α-MnAs in P6_3/mmc, hexagonal / BLYP / E_form: -0.15 eV/atom; vs lab value: formation enthalpy -57.3 kJ/mol (kaneite, single crystal, 298.15 K)
D024 HfPd3 in P6_3/mmc, hexagonal / revPBE+D3 / E_form: -0.88 eV/atom; vs lab value: formation enthalpy -354 kJ/mol (powder, direct synthesis calorimetry)